DFT results

Within HSE06, PbMgSeTe (space group R3m, No. 160) (at the lattice parameters of PbCdSeTe) is found to have a calculated electronic band gap of 0.95 eV.

CuO (space group P42/mmc, No. 131) ([110]–[001] shear strain: +3%) was studied in PBEsol (remark: without LO-TO splitting), where its maximum zone-center phonon frequency (no LO-TO splitting) equals 554 cm-1. In the lab, unstrained CuO (monoclinic tenorite, C2/c) shows a highest zone-centre phonon of 633.5 cm⁻¹ (powder, in situ Raman).

Within HSE06@PBE, Rb2PtC2 (space group P-3m1, No. 164) (at the lattice parameters of Cs2PtC2) is found to have a calculated electronic band gap of 1.69 eV.

ScTaSe2Te2 (space group P-6m2, No. 187) was studied in LAK, where its DOS within ~0.2 eV of E_F equals 0.799 states/eV per atom.

InGa3As3Sb (space group Cm) (+1.5% uniaxial strain along [001]) was studied in r2SCAN, where its longest As bond length in the first coordination shell equals 2.632 Å and its average transverse strain equals -0.343 %.

Within LAK, YAlO3 (space group R-3c, No. 167) is found to have a directionally averaged hole effective mass (harmonic mean) of 0.985 m_0.

Within MACE-MPA-0 (machine-learned potential), ordered CaMg1.75Zn0.25 (space group Amm2, No. 38) ((001) in-plane biaxial strain of +2%) is found to have an average volume per atom of 28.0 A^3/atom.

BaGe (space group Cmcm, No. 63) was studied in PBE, where its longest Ge bond length in the first coordination shell equals 2.683 Å.

Within PBE, fcc Ni is found to have an average volume per atom of 10.9 A^3/atom. Experimentally, Ni (Fm-3m) has a volume of 10.94 Å³/atom (293 K, diffraction).

Within PBE+D3(BJ), ordered In0.75Ga0.25Se0.5S0.5 (space group R3m, No. 160) is found to have a formation energy from the elements of -0.52 eV atom⁻¹.

Within HSE06@PBE, wurtzite InP (space group P63mc) (-2% biaxial strain in the (11-20) plane) is found to have a calculated electronic band gap of 1.52 eV. As measured, InP (P63mc) has a band gap of 1.42 eV (nanostructure, 300 K, photoluminescence).

CuHg3 (space group I4/mmm, No. 139) was studied in MACE-MPA-0 (machine-learned potential), where its E − E(Pm-3m) equals -4.57 meV atom⁻¹.

A free-standing 2D crystal of ZrPtS4 (uniaxially strained in-plane by +2%, normal to a shortest lattice vector) was studied in PBEsol, where its ionization potential equals 6.04 eV.

Within PET-MAD-S 1.6 (machine-learned potential), ordered Sn0.25Si1.25Ge0.5C (space group P3m1, No. 156) is found to have a G_H of 78.57 GPa, an aggregate Young's modulus Y (VRH) of 197.6 GPa, an elastic constant C11 of 228.0 GPa, an elastic constant C12 of 66.00 GPa, an elastic constant C13 of 84.84 GPa and an elastic constant C33 of 314.8 GPa.

Within LDA, zinc blende InSb is found to have an average volume per atom of 33.5 A^3/atom. Measurements on it find a volume of 33.98 Å³/atom (diffraction).

ordered LaNi4Al0.5Ga0.5 (space group P-6m2, No. 187) was studied in PBEsol, where its average volume per atom equals 14.4 A^3/atom.

CoNi2Ge6 (space group I4/mmm) was studied in PET-OMat-S (machine-learned potential), where its average volume per atom equals 15.4 A^3/atom.

Within PBEsol, TiHfCN (space group P4/mmm) (+1% biaxial strain in the (001) plane) is found to have an average volume per atom of 10.9 A^3/atom.

Within optB88-vdW, Li2BC2 (space group I4/mmm) (on the lattice of Ga2BC2) is found to have a DOS within ~0.2 eV of E_F of 0.534 states/eV per atom.

Within r2SCAN, a free-standing 2D crystal of ZrSSe is found to have a mean NN distance of 2.612 Å, a separation of the outermost nuclei along the surface normal of 2.994 Å, a length of lattice vector a of 3.750 Å and an average Zr-site bond length (6 nearest neighbors) of 2.634 Å.

willemite-II Si3N4 ((111) in-plane biaxial strain of +1%) was studied in GFN1-xTB (tight binding) (remark: doubtful), where its directionally averaged hole effective mass (harmonic mean) equals 2.245 m_0.

Within PBEsol, HfZr2O6 (space group C2, No. 5) is found to have an average Zr-site bond length (4 nearest neighbors) of 1.957 Å.

InGaO3 (space group Cm, No. 8) (uniaxial strain ∥ [010]: +1%) was studied in PBE, where its elastic strain energy equals 0.610 meV atom⁻¹ and its σ_uniaxial (tensile > 0) equals 1.691 GPa.

Hf4CoCu (space group C2/m) (-0.75% uniaxial strain along [010]) was studied in MACE-MPA-0 (machine-learned potential), where its average volume per atom equals 18.2 A^3/atom.